Calculations on Ti3MoAl2 [P-3m1] with PET-OMAD-S (machine-learned potential) yield a wavenumber of the lowest-lying optical phonon at the Brillouin zone centre (negative if imaginary) of 134.8 cm⁻¹.
With WC, we obtain for Pt2Co3Rh intermetallic [Pmm2] a calculated Eg of 0.00 eV.
Calculations on C5FeO5 [C2/c] (at a pressure of 1.5 GPa) with M06-SX yield a calculated Eg of 5.16 eV.
Calculations on Sn3Si [Imm2] (at 0.5 GPa) with DFT-r2SCAN yield a V/N of 30.7 Å3/atom.
Calculations on MnCo4Al2Cd intermetallic [Pmmm] (with the lattice vectors of MnCo4Al2In) with DFT-PBEsol yield a mean density of states in a window of roughly ±0.2 eV centred on EF of 0.648 states/eV per atom, a degree of spin polarisation around EF of 24.18 % and a highest spin magnetic moment among all atomic sites of 2.635 μ_B.
Calculations on calcium magnesium phosphide (CaMg2P2) [I4/mmm] with DFT-PBEsol yield a single-crystal elastic constant C11 of 120.5 GPa, a single-crystal elastic constant C12 of 16.73 GPa, a single-crystal elastic constant C13 of 21.86 GPa, a single-crystal elastic constant C33 of 87.88 GPa and a single-crystal elastic constant C44 of -14.97 GPa.
Calculations on lanthanum erbium lithium silicide (LaErLi2Si2) [P-3m1] (with the lattice vectors of LaErCu2Si2) with HISS yield a mean density of states in a window of roughly ±0.2 eV centred on EF of 0.161 states/eV per atom, a degree of spin polarisation around EF of 14.95 % and a highest spin magnetic moment among all atomic sites of 3.032 μ_B.
With HISS+SOC, we obtain for Ga4InAlAu2La2 [Pmm2] a calculated Eg of 0.00 eV.
With DFT-r2SCAN, we obtain for Ga6NP4As [P3m1] a bulk elastic modulus of 91 GPa.
Calculations on Re2Nb2S5Te3 [P3m1] (biaxially strained by +1% in the (0001) plane) with DFT (LDA) yield a mean density of states in a window of roughly ±0.4 eV centred on EF of 0.748 states/eV per atom.
With DFT-PBEsol, we obtain for Sc4Sb2PS [P4/mmm] a formation energy from the elements of -1.28 eV atom⁻¹.
Calculations on Ca2AuO2I [R-3m] (+0.75% biaxial strain in the (10-10) plane) with HSE06+BSE yield a binding energy of the lowest Q = 0 exciton of 0.745 eV, an optical reflectivity at a wavelength of 589 nm of 16.84 % and a refractive index at 589 nm of 2.392.
With DFT-PBEsol, we obtain for Ba2Ca2ZnCu intermetallic [Pm] (with the lattice vectors of Ba2Ca2ZnCd) an average distance from each atom to its closest neighbor of 3.025 Å and an average distance from the Cu site to its 2 nearest neighbors of 2.556 Å.
Calculations on NbPtS2Se2 [Pm] (at 4 GPa) with OFR2 yield a mean density of states in a window of roughly ±0.2 eV centred on EF of 0.460 states/eV per atom.
Calculations on AgAuCu3In intermetallic [P-3m1] (0% unlike-species pairs, P-3m1 ordering) with DFT-HSE06 (remark: doubtful: it includes the strain energy of another functional's geometry) yield a formation energy from the elements of -0.03 eV atom⁻¹.
Calculations on RbCd4P2Bi [R-3m] with DFT-r2SCAN yield a formation energy from the elements of -0.23 eV atom⁻¹.
Calculations on La2YO2 [I4/mmm] with DFT-r2SCAN yield an a-axis lattice constant of 4.052 Å, a c-axis lattice parameter of 17.95 Å, a calculated density of 4.494 g/cm^3, an average distance from each atom to its closest neighbor of 2.703 Å, a minimum distance from Y to its nearest neighbors of 4.052 Å and a d_max from Y to its first coordination shell of 4.345 Å.
Calculations on BiSb3As4Te4 [Cm] (with the lattice vectors of BiSb3As4Se4) with HSE06+D3(BJ) yield a calculated Eg of 0.00 eV.
Calculations on Ga2AlP2As [I4/mmm] (on the lattice of In2AlP2As) with DFT-HSE06 yield a calculated Eg of 0.00 eV.
With DFT-PBEsol, we obtain for copper cobalt tin sulfide (Cu2CoSnS4) [Fmm2] (uniaxially strained by -3% along [010]) an a-axis lattice constant of 7.532 Å, a lattice parameter b of 7.334 Å, a c-axis lattice parameter of 10.68 Å, a calculated density of 4.875 g/cm^3, an average distance from each atom to its closest neighbor of 2.245 Å and a minimum distance from S to its nearest neighbors of 2.198 Å. Experiment gives unstrained Cu2CoSnS4 (tetragonal, I-42m) a density of 4.577 g/cm³ (calculated from lattice parameters, X-ray).
Calculations on cesium rubidium copper hydride (CsRbCu2H4) [F-43m] with r2SCAN-L yield a hole effective mass mh* harmonically averaged over directions of 0.876 m0.
Calculations on Ni2AgSn intermetallic [Ama2] with DFT-HSE06 yield a calculated Eg of 0.00 eV.
With PET-OMAD-S (machine-learned potential), we obtain for lanthanum scandium phosphide (La5ScP6) [C2/m] a GH of 25.25 GPa, a Young's modulus E in the Hill approximation of 68.11 GPa, a Poisson's ratio (Voigt–Reuss–Hill average) of 0.348, a longitudinal sound velocity vl (polycrystalline) of 4.651 km s⁻¹, a transverse sound velocity vt of the polycrystalline aggregate of 2.243 km s⁻¹ and a Debye temperature from elastic wave velocities of 255.0 K.
With r2SCAN+D3(BJ), we obtain for C14H22CuN4 [P-1] (at a pressure of 0.5 GPa) (remark: doubtful: two programs disagree under rVV10) an a-axis lattice constant of 7.193 Å. In the lab, C14H22CuN4 (P-1) shows a = 7.916, b = 8.889, c = 10.77 Å (single crystal, 173 K, single-crystal diffraction, on the paper's own axes).